Mo4S5TeSe2 (Pm)
functional: PBE+D3(BJ)
volume: 18.6 Å³/atom

InGa4As4Sb (R3m), (11-20) surface, 6.2 Å film
functional: r2SCAN
ionization potential: 5.09 eV

ordered Mg0.2Cd0.8Ag (P4/mmm), Ag-site Pd (site 2 of 3), 20% Pd doping
functional: r2SCAN
density of states within about 0.4 eV of the Fermi level: 0.277 states/eV per atom

rock-salt BaTe (Fm-3m), (110) surface, 19.7 Å film
functional: PBE
electron affinity: 2.69 eV
expt.: BaTe (cubic, Fm-3m): electron affinity 1.43 eV (298 K)

(010)-oriented AuCuSb surface (Pmm2), 14.7 Å thick
functional: r2SCAN
calculated band gap: 0.00 eV

HILi2O (Pnma)
functional: HSE06
calculated smallest direct gap: 5.453 eV

Fe5Mn (P-3m1)
functional: PBEsol
lattice constant a: 3.952 Å
lattice constant c: 4.840 Å

(110)-oriented Al2Pd3 surface (I4/mmm), 8.7 Å thick
functional: PBE
work function: 4.76 eV

ordered Al0.5In0.5As0.25Sb0.75 (Cmm2)
functional: PET-OMat-S (machine-learned potential)
highest zone-centre vibration of the computed cell: 305.9 cm⁻¹
energy of mixing from In4AsSb3 and Al4AsSb3 in the P-43m structure: 11.93 meV/atom

NbP3TaW (P3m1), neutral P-on-W antisite defect, 24-site supercell, all Δμ = 0 relative to the elemental phases
functional: PBE
formation energy: 3.07 eV

(110)-oriented GeHfTe4 surface (Cmc2_1), 7.7 Å thick
functional: vdW-DF-cx
electron affinity: 4.30 eV

AsGa3Sb2 (Imm2)
functional: PBEsol
lattice constant a: 4.231 Å
lattice constant b: 12.67 Å
lattice constant c: 5.960 Å

(101)-oriented Ba3In2O6 surface (I4/mmm), 12.3 Å thick
functional: PBEsol
calculated band gap: 1.03 eV
expt.: bulk Ba3In2O6 (tetragonal, I4/mmm): band gap 2.8 eV (powder)

(010)-oriented ordered Zr0.5Ti0.5O2 surface (P2_12_12), 10.3 Å thick
functional: PBE+D2
remark: doubtful: it includes the strain energy of another functional's geometry
surface energy: 1.33 J/m2

(11-20)-oriented EuGe2-type calcium disilicide surface, 15.5 Å thick
functional: r2SCAN
calculated band gap: 0.00 eV
expt.: bulk CaSi2 (6-layer polytype, R-3m): band gap 0 eV (metallic, no gap)

FeCoPtNi (P4/mmm), neutral Ni-on-Pt antisite, 32-atom cell
functional: PBE
mean outward shift of the defect site's first shell of neighbours: -0.040 Å
largest shift of a host atom: 0.058 Å

Zn5S3SeTe (Imm2), (100) surface, 4.0 Å film
functional: PBE
mean distance to the nearest neighbour: 2.319 Å
distance between the film's outermost nuclei: 5.631 Å
shortest distance between two atoms: 2.258 Å

C5Ge3Si8 (P-4)
functional: PBEsol
calculated gap between filled and empty levels: 0.108 eV

Ba2ZrHfO6 (Fm-3m)
functional: optB88-vdW
volume: 14.9 Å³/atom

TiIrSi2 (Pmn21), (100) surface, 7.9 Å film
functional: PBEsol
work function: 4.75 eV

In4GaP4As (Cm), Ge substituting for P (site 1 of 4), 1 in 12
functional: LDA
remark: doubtful: it includes the strain energy of another functional's geometry
substitution energy: 1.31 eV

Nb4C3N (P-6m2)
functional: r2SCAN
formation energy: -0.56 eV/atom

MoSe2Te2Ti (P3m1), neutral Te-on-Ti antisite defect, 24-site supercell, all Δμ = 0 relative to the elemental phases
functional: optB88-vdW
remark: doubtful: it includes the strain energy of another functional's geometry
formation energy: 4.22 eV

GeNiPtSi (Pmn2_1)
functional: PET-OMat-S (machine-learned potential)
shear modulus (Hill average): 51.47 GPa
Young's modulus (Hill average): 138.2 GPa

perovskite AlCTi3, Ti-site La, 1 out of 24
functional: PBEsol
substitution energy: 3.44 eV

hafnium diselenide (P6_3/mmc), ultrathin sheet, 2 ML
functional: r2SCAN
ionization potential: 6.39 eV

aluminum monoselenide (C2/m), ultrathin sheet, 3 ML
functional: rev-vdW-DF2
electron effective mass: 0.39 m_e

CaLiP (P31m), neutral vacancy on the P sublattice (next to 3 Ca and 6 Li), 27-atom host supercell
functional: r2SCAN
calculated widest gap near the Fermi level: 0.616 eV
calculated gap between filled and empty levels: 0.000 eV

(11-20)-oriented AuGe2SbTe5 surface (P3m1), 6.4 Å thick
functional: PBEsol
density of states within about 0.2 eV of the Fermi level: 0.368 states/eV per atom

(10-11)-oriented titanium dioxide surface (P3_221), 7.8 Å thick
functional: PBEsol
mean distance to the nearest neighbour: 1.808 Å
distance between the film's outermost nuclei: 5.213 Å
shortest distance between two atoms: 1.796 Å

Ge3PbSe8Sn4, ultrathin sheet
functional: PBE
remark: doubtful
electron affinity: 3.42 eV

ordered Sn0.25Ge0.25Si0.5O2 (P1)
functional: rigid-ion Morse (force field)
bulk modulus: 3 GPa